We ran rVV10 on CeSi (Pnma, No. 62) and found that its mean atomic volume is 24 Å3/atom. In the lab, it shows a volume of 24.42 Å³/atom (diffraction).

When Nd<sub>10</sub>OSe<sub>14</sub> (I4<sub>1</sub>/acd, No. 142) is calculated with optB86b-vdW, the mean atomic volume is 25 Å3/atom. In the lab, Nd10OSe14 (I41/acd) shows a volume of 25.10 Å³/atom (293 K, diffraction).

When cubic Laves phase ZrMo<sub>2</sub> is calculated with PBE, the mean atomic volume is 18 Å3/atom. As measured, it has a volume of 18.36 Å³/atom (diffraction).

We ran PBE+D3 on Ti5Ge3 (P63/mcm) and found that its mean atomic volume is 16 Å3/atom. When it is measured, the volume is 16.06 Å³/atom (diffraction).